First-principles data

Crystal  Space group  Case  Functional  Result  experiment
Li₄CrAsO₆  C2  -  DFT-HSE06  calculated band gap 4.87 eV  -
NiPt2  Pm  -  DFT-r2SCAN  magnetisation 0.44 T; spin polarisation at Fermi level -47 %  -
copper cobalt fluoride Cu₆CoF₁₂  P1̄  -  r²SCAN+U  elastic constant (C24) 5.4 GPa; elastic constant (C25) -1.2 GPa; elastic constant (C26) -10.5 GPa; elastic constant (C34) -9.5 GPa; elastic constant (C35) -1.0 GPa; elastic constant (C36) -9.2 GPa  -
thallium lead nickel fluoride Tl₃PbNi₂F₉  P3̄m1  -  r²SCAN+U shifted to the HSE06 gap  refractive index at long wavelengths 1.85; electronic permittivity 3.41; refractive index at 589 nm 1.89; birefringence at long wavelengths 0.002; birefringence at 589 nm 0.001; Abbe number 30  -
Zn₂CoTeO₆  C2/c  -  r²SCAN+U  electrons per atom (filled shells, Zn 3d) 9.9; band centre from the valence band top (filled shells, Zn 3d) -4.97 eV; electrons per atom (filled shells, Co 3d) 7.2; band centre from the valence band top (filled shells, Co 3d) -2.41 eV; electrons per atom (filled shells, Te 5s) 0.7; band centre from the valence band top (filled shells, Te 5s) -10.50 eV  -
intermetallic NiSn₄  P4/mmm  -  DFT-r2SCAN  mean Bader charge (Ni) -0.41 e; mean Bader charge (Sn) 0.10 e  -
Au  Fm-3m  -  DFT-r2SCAN  elastic constant (C11) 169 GPa; elastic constant (C12) 147 GPa; elastic constant (C44) 26.3 GPa  C11 = 186 GPa (single crystal, 298 K, adiabatic), C12 = 161 GPa, C44 = 42 GPa (fcc)
cesium uranium fluoride Cs₃UF₇  Cm  -  r²SCAN+U  magnetisation 0.089 T  -
intermetallic NbFe₄Zn  F4̄3m  -  DFT-r2SCAN  field gradient Vzz (Nb) 0.00 ×10²¹ V/m²; field gradient Vzz (Fe) -8.28 ×10²¹ V/m²; field gradient's asymmetry (Fe) 0.00; field gradient Vzz (Zn) 0.00 ×10²¹ V/m²  -
HfIrGa  P-62m  -  DFT-r2SCAN  formation energy -0.92 eV/atom  -
intermetallic HfZrNiCu  Amm2  -  DFT-r2SCAN  interband ε2 (0.5 eV) 72; interband ε2 (0.75 eV) 51; interband ε2 (1 eV) 42; interband ε2 (1.25 eV) 35; interband ε2 (1.5 eV) 28; interband ε2 (2 eV) 17  -
scandium tin tantalum oxide ScSnTaO₆  P4₂nm  Sn-119 Mossbauer data  DFT-r2SCAN  isomer shift against CaSnO3 or SnO2 (Sn) 0.03 mm/s; quadrupole splitting (Sn) 0.34 mm/s; field gradient Vzz (Sn) -4.06 ×10²¹ V/m²; field gradient's asymmetry (Sn) 0.27  -